Calculated properties

Formula & Space group & Case & Method & Remark & Result & lab value \\
\hline
Bi2Fe & I4/mcm, no. 140 & - & DFT-r2SCAN & - & maximum on-site magnetic moment 3.00 μB; saturation magnetization 0.00 T; unsigned degree of spin polarisation at EF 0.00 %; ferromagnetic stabilization energy relative to the lowest competing magnetic order -24 meV per magnetic atom & - \\
Th4Ge3Se & I4/mmm & - & r2SCAN+rVV10 & - & magnetic moment 0.00 μB/atom & - \\
Ga4HgSb4Te & R3m, no. 160 & - & DFT-HSE06 & - & calculated lowest direct bandgap 0.47 eV; calculated band gap in the presence of spin-orbit coupling 0.19 eV & - \\
Rb4BeP2 & R-3m & - & r2SCAN+rVV10 & - & magnetic moment 0.00 μB/atom & - \\
B3Ni7 & P63mc, no. 186 & (11-22) slab, spin-restricted & DFT-r2SCAN & - & γ_surf 2.53 J m-2 & - \\
zinc-blende InP & F-43m & Ti on In's site & the study of a defect (r2SCAN, against HSE06's band edges) & - & formation energy of the defect with the Fermi level at mid-gap, under growth conditions that favour it 1.57 eV & - \\
MoW7 & Im-3m, no. 229 & dilute solid solution of tantalum & DFT-r2SCAN & - & ΔH_sol(Ta) -0.55 eV; enthalpy of dissolution per Ta atom at saturation 0.06 eV; lattice volume change per dissolved tantalum atom 1.6 Å3 & - \\
PbCd12Zn3Se16 & I-43m & - & DFT-HSE06 & - & calculated band gap in the presence of spin-orbit coupling 1.42 eV & - \\
Ag2CdSnSe3S & P1 & - & r2SCAN+rVV10 & - & ΔHf -0.40 eV atom⁻¹ & - \\
LaSi3N5 & P212121 & - & DFT-HSE06 & - & calculated band-gap energy 4.73 eV & optical gap 4.5 eV (as the onset of absorption, at an unstated temperature, by diffuse reflectance) \\
As2GeMg & I-42d, no. 122 & - & DFT-r2SCAN & - & atomic volume 24.7 Å^3/atom & - \\
Ni5Th & P6/mmm, no. 191 & (0001) slab & DFT-r2SCAN & - & γ_surf 2.16 J m-2 & - \\
La2OSc2 & P4/mmm, no. 123 & - & r2SCAN+rVV10 & - & elongation of the Wulff polyhedron 1.04; flatness of the crystal's equilibrium form 1; percentage of total facet area from the dominant form in the equilibrium morphology 23 %; mean surface energy of the equilibrium morphology 1.35 J m-2; formation energy of a 5 nm nanoparticle -1.060 eV atom⁻¹; Wulff shape sphericity Ψ 0.96 & - \\
Mg4Se5Zn & Cmc21, no. 36 & (170) slab & r2SCAN+rVV10 & - & γ_surf 0.58 J m-2 & - \\
Ag4BIr3O32S8 & C2/m, no. 12 & - & DFT-HSE06 & - & magnetic moment 0.00 μB/atom & - \\
O6Si2Ti & C2/c, no. 15 & (110) slab & r2SCAN+rVV10 & - & ionization potential 7.76 eV & - \\
BCa3O3Sb & P63/mmc, no. 194 & - & r2SCAN, of the electrons alone, at long wavelengths & - & refr. index 2.233; birefringence δ 0.110 & - \\
antifluorite Mg2Sn & - & - & DFT-r2SCAN & - & ΔHf -0.26 eV atom⁻¹ & formation enthalpy -78 kJ/mol (calcium fluoride structure) \\
CCr2Ga & P63/mmc, no. 194 & - & DFT-r2SCAN & - & surface formation energy of the most favourable termination of the easiest face at the C-rich extreme 1.87 J m-2; work function of the most stable termination of the lowest-energy surface in the C-rich limit 4.50 eV & - \\
CuInLa & P-62m, no. 189 & (10-10) slab & DFT-r2SCAN & - & electron work function 2.77 eV & - \\
fcc Ga & - & spin-restricted & DFT-r2SCAN & - & mass density 6.49 g/cc; cohesive energy 2.70 eV atom⁻¹; density of states at the Fermi energy 0.40 per eV per atom & Ga (orthorhombic, A11, Cmce): density 5.907 g/cm³; Ga (orthorhombic, Cmce): cohesive energy 2.81 eV per atom \\
Si3SnTi2 & C2221, no. 20 & - & DFT-r2SCAN & - & magnetic moment 0.00 μB/atom & - \\
As3In4P & Pmm2, no. 25 & Zr_In & a hydrogen-like model (on r2SCAN+rVV10's band mass) & a hydrogen-like estimate & donor ionisation energy EC − ED calculated with HSE06 0.00 eV; HSE06 trap depth of the deepest defect level, relative to the nearest band edge 0.00 eV & - \\
O6ThTi2 & C2/c, no. 15 & - & DFT-HSE06 & - & calculated band-gap energy 4.97 eV & - \\
Co4Ga3Sn & R-3m, no. 166 & - & DFT-r2SCAN & - & atomic volume 12.6 Å^3/atom & - \\
AgKPS3 & C2/m, no. 12 & - & r2SCAN+rVV10 & - & calculated band-gap energy 1.88 eV & - \\
K2O9Si4 & P-1, no. 2 & - & DD-RSH-CAM & - & calculated DD-RSH-CAM band gap 9.47 eV & - \\
MgS4Zn3 & P-43m, no. 215 & - & a fit to the RPA's screening (on r2SCAN's bands) & - & inverse screening radius 1.26 Å⁻¹ & - \\
GaIn7Sb8 & F-43m, no. 216 & - & r2SCAN+rVV10 & - & magnetic moment 0.00 μB/atom & - \\
BiInNi2O6 & R3, no. 146 & - & r2SCAN+rVV10 & - & mass density 7.87 g/cc; energy relative to competing phases 47 meV/atom; cohesive energy 4.54 eV atom⁻¹; density of states at the Fermi energy 0.03 per eV per atom & - \\
Ru3Si2Y & P6/mmm, no. 191 & (11-21) slab & DFT-r2SCAN & - & γ_surf 1.89 J m-2 & - \\
MoRe2Ti & Fm-3m, no. 225 & - & r2SCAN+rVV10 & - & ΔHf -0.34 eV atom⁻¹ & - \\